Computed values

Q: What does LDA give for Sr2LaInTe4 (P2/m) (remark: doubtful: it includes the strain energy of another functional's geometry)?
A: The enthalpy of formation is -1.32 eV per atom.

Q: What does HISS give for CoSe2 (C2/m) (at 9 GPa)?
A: The theoretical energy band gap is 0.00 eV.
When CoSe2 (phase not stated) at ambient pressure is measured, the band gap is 0 eV (a metal, no gap).

Q: What does PBEsol+D3(BJ) give for orthorhombic BiIn$_2$Cu$_3$ (Amm2)?
A: The theoretical energy band gap is 0.00 eV.

Task: estimate the HSE result for AlSiSb (P3m1).
Answer: theoretical smallest direct gap 0.601 eV

Task: estimate the HSE06+BSE result for orthorhombic InVO$_4$ (indium orthovanadate) (Cmcm) (+2% isotropic strain within the (001) plane).
Answer: E$_b$ (lowest direct exciton) 1.192 eV, spectral position of the lowest-energy bright exciton 3.863 eV and n$_{BSE}$(589 nm) 2.072

Q: What does GGA-PBEsol give for trigonal Rh$_2$BaS$_6$ (P$\bar{3}$1m)?
A: The enthalpy of formation is -0.58 eV per atom.

Task: estimate the r²SCAN result for monoclinic V$_3$Mg$_2$O$_8$ (C2/m).
Answer: total magnetic moment per atom 0.08 μB per atom

Q: What does GGA-PBEsol give for rhombohedral Cr$_2$TaHfC$_4$ (R$\bar{3}$m)?
A: The total magnetic moment per atom is 0.36 μB per atom.

Q: What does GGA-PBEsol give for rhombohedral ordered ZnSn$_{0.5}$Si$_{0.5}$O$_3$ (R3)?
A: The theoretical energy band gap is 2.07 eV.

Task: estimate the HSE06+D3 result for C12H8O2S (C2/c) (at 1.5 GPa).
Answer: mean atomic volume 9.5 Å3/atom
As measured, C12H8O2S (C2/c) at ambient pressure has a volume of 10.61 Å³/atom (173 K, diffraction).

Q: What does EV93 give for rhombohedral ordered Hg$_{0.4}$Mg$_{0.6}$S$_{0.8}$Se$_{0.2}$ (R3m) (fixed Pb$_2$Mg$_3$S$_4$Se cell)?
A: The average electron effective mass is 0.20 m₀.

Q: What does PET-OMat-S (machine-learned potential) give for cubic YB$_6$ (yttrium hexaboride) (Pm$\bar{3}$m) (-2% isotropic strain within the (110) plane)?
A: The mean atomic volume is 9.6 Å3/atom.